As measured, Mg1 O3 Zn2 (alloy, P63mc) has a band gap of 3.99 eV (film, optical transmission). HSE06 hybrid DFT gives Mg1 O3 Zn2 (#8) a calculated energy gap of 3.1 eV.
Experimentally, Bi2Te3 (rhombohedral tetradymite, R-3m) has a band gap of 0.14 eV (film, 10 layers, 300 K, ARPES). LDA (VWN) gives a two-dimensional (2D) nanosheet of Bi2Te3 (bismuth telluride) (#166) (3-layer) a calculated energy gap of 0.4 eV.
mBJ predicts that Ga1 In3 O6 (#8) has a calculated energy gap of 3.1 eV.
DFT (PBE) predicts that the (11-20) surface of CdSiN2 (R3m) (6.3 Å film) has a calculated energy gap of 0.7 eV.
r2SCAN meta-GGA gives the Cr1 Hf1 N3 Nb1(11-20) surface (#156) (film thickness 9.5 Å) (remark: doubtful: so small a gap may close between the k-points) a calculated energy gap of 0.0 eV.
DFT-LDA gives Ga3 O6 Sc1 (#146) a calculated energy gap of 3.6 eV.
DFT-LDA predicts that the Fe1 H1 Se2(010) surface (#58) (film thickness 5.9 Å) has a calculated energy gap of 0.0 eV.
HSE06@PBE gives the (110) surface of antifluorite Li2S (Fm-3m) (10.1 Å film) a calculated energy gap of 4.4 eV.
DFT (PBEsol) predicts that SnGeTe2 (Pm) has a calculated energy gap of 0.1 eV.
r2SCAN meta-GGA gives Co2 Rh1 Ru2 (#160) a calculated energy gap of 0.0 eV.
DFT (PBEsol) gives Na2LiN3O6 (Imm2) a calculated energy gap of 2.1 eV.
As measured, bulk Ga2O3 (β, C2/m) has an optical gap of 4.7 eV (single crystal, (100) face, UV transmission). HSE06@PBE gives the monoclinic gallium oxide(100) surface (film thickness 18.2 Å) a calculated energy gap of 3.7 eV.
In experiments on bulk Te (P3121), the band gap is 0.33 eV. r2SCAN meta-GGA predicts that the (10-11) surface of trigonal Te (P3121) (8.4 Å film) has a calculated energy gap of 0.0 eV.
HSE06 hybrid DFT gives the Pt1 Si1 Ti1(010) surface (#62) (film thickness 3.8 Å) a calculated energy gap of 0.2 eV.
optB88-vdW predicts that a (001) film of NbH (about 8 Å thick, with Br for the outermost H) has a calculated energy gap of 0.0 eV.
PBE0@PBE predicts that Br3 I3 Mg2 Rb2 (#187) has a calculated energy gap of 5.1 eV.